YRu2Si2 (I4/mmm): theory against experiment

Lattice constant c
- calculated, DFT-r2SCAN: 9.534 Å
- calculated, DFT-PBEsol: 9.5 Å
- measured: 9.546 Å (ThCr2Si2-type body-centered tetragonal, quoted experimental structure)

Lattice constant a
- calculated, DFT-r2SCAN: 4.167 Å
- calculated, DFT-PBEsol: 4.137 Å
- measured: 4.158 Å (ThCr2Si2-type body-centered tetragonal, quoted experimental structure)